DFT results

[r2SCAN+rVV10] BaAu2S2 (barium gold sulfide) [No. 141]: computed band-gap energy = 1.79 eV; vs experiment: optical gap = 2.49 eV (at an unstated temperature)
[r²SCAN] RbKZnF4 (rubidium potassium zinc fluoride) [No. 107]: valence-band hole effective mass within the ab plane = 0.98 m_0